PET-MAD-S 1.6 (machine-learned potential) gives MoTaAs3 [C2/m] (-1% uniaxial strain along [100]) a strain energy of 0.680 meV per atom and a longitudinal stress in uniaxial tension (+) or compression (−) of -1.164 GPa.
PBE gives KO₄I [I4₁/a] an average volume per atom of 19 Å3/atom. In experiments on it, the volume is 17.49 Å³/atom (diffraction).